Computed values

HSE06 predicts that tetragonal RhNbO4 (space group I4_1md) has a computed energy band gap of 2.52 eV.
r²SCAN+rVV10 gives tetragonal Sc2OsSi (space group P4/mmm) (non-spin-polarized) a computed energy band gap of 0.00 eV.
r²SCAN gives tetragonal Mn4Ge (space group I4/m) a computed energy band gap of 0.00 eV.
HSE06 gives tetragonal ordered Cd0.2Zn0.8Se (space group I-4) a computed energy band gap of 2.24 eV. Measurements on Cd0.2Zn0.8Se (alloy, zincblende, F-43m) find a band gap of 2.37 eV (film, 300 K, spectroscopic ellipsometry).